{"formula": "L12 Pt3Sn", "sg": "Pm-3m", "xc": "DFT-PBE", "electronic DOS in a window of about ±0.2 eV centered on the Fermi energy [states/eV per atom]": 0.299, "average Fermi velocity [10⁵ m/s]": 2.960}
{"formula": "L12 ZrIr3", "sg": "Pm-3m, no. 221", "case": "+3% (001) biaxial strain, out-of-plane dimension fixed", "xc": "DFT (LDA)", "electronic DOS in a window of about ±0.2 eV centered on the Fermi energy [states/eV per atom]": 0.725, "average Fermi velocity [10⁵ m/s]": 5.017, "energy relative to the unstrained structure [meV per atom]": 53.66, "⟨σ∥⟩ (tension positive) [GPa]": 17.80}
{"formula": "wurtzite CdSe", "case": "at a pressure of 3 GPa", "observed": "CdSe (P63mc) at ambient pressure: electron mass 0.13 m_e (at Γ)", "xc": "GLLB-SC", "electron effective mass [m₀]": 0.11}
{"formula": "tetragonal LaC2", "sg": "I4/mmm, no. 139", "observed": "band gap 0 eV (a metal, no gap)", "xc": "vdW-DF-cx", "theoretical band-gap energy [eV]": 0.00}
{"formula": "ordered Cd0.5Zn0.5S", "sg": "P-4m2, no. 115", "xc": "DFT (LDA)", "harmonic mean of the directional hole effective masses [m₀]": 0.317}
{"formula": "berndtite (SnS2)", "sg": "P-3m1, no. 164", "case": "(0001) biaxial strain, ε = +0.8%", "observed": "unstrained SnS2 (CdI2 type, P-3m1): smallest direct gap 2.88 eV (single crystal, forbidden direct transitions, optical absorption)", "xc": "PBE+D3", "theoretical lowest direct bandgap [eV]": 1.310}
{"formula": "Ti2Ag", "sg": "I4/mmm, no. 139", "xc": "DFT-PBEsol", "electron-phonon resistivity at 300 K [μΩ·cm]": 24.8}
{"formula": "LaAgSb2", "sg": "P4/nmm, no. 129", "observed": "highest zone-centre phonon 151 cm⁻¹ (single crystal, 295 K, Raman)", "xc": "PET-OMAD-S (machine-learned potential)", "remark": "without LO-TO splitting", "highest optical phonon frequency at Γ [1/cm]": 151}
{"formula": "Ru4TiAl3", "sg": "Im-3m, no. 229", "xc": "DFT-PBEsol", "ΔHf [eV/atom]": -0.69}
{"formula": "MgCdBeS3", "sg": "P3m1, no. 156", "xc": "DFT-PBE", "electron effective mass [m₀]": 0.24}
{"formula": "PbCdSe2", "sg": "R-3m", "xc": "revPBE", "harmonic mean of the directional hole effective masses [m₀]": 0.491}
{"formula": "rock-salt RbF", "sg": "Fm-3m, no. 225", "observed": "Poisson's ratio 0.299 (NaCl structure, polycrystal, 298 K, Voigt-Reuss-Hill average of single-crystal constants, from single-crystal elastic constants), longitudinal speed of sound 3.42 km/s (rock salt, polycrystal), transverse speed of sound 1.82 km/s (rock salt, polycrystal), Debye temperature 212 K (NaCl structure, 298 K, from elastic constants)", "xc": "DFT-PBEsol", "Poisson's ratio (Voigt–Reuss–Hill average)": 0.287, "longitudinal sound velocity vl (polycrystalline) [km s⁻¹]": 3.536, "transverse sound velocity vt of the polycrystalline aggregate [km s⁻¹]": 1.931, "Debye temperature from elastic wave velocities [K]": 228.6}
{"formula": "HfTiCN", "sg": "P3m1", "xc": "DFT-r2SCAN", "Debye temperature from elastic wave velocities [K]": 586.0}
{"formula": "W2NbCN2", "sg": "P3m1", "xc": "DFT-PBEsol", "electron-phonon resistivity at 300 K [μΩ·cm]": 25.1}
{"formula": "antiperovskite Ca3NSb", "xc": "DFT-PBEsol", "bulk modulus [GPa]": 62}
{"formula": "wurtzite CdS", "sg": "P63mc, no. 186", "observed": "formation enthalpy -161.9 kJ/mol, or -0.839 eV/atom (greenockite, 298.15 K)", "xc": "MS2", "ΔHf [eV/atom]": -0.62}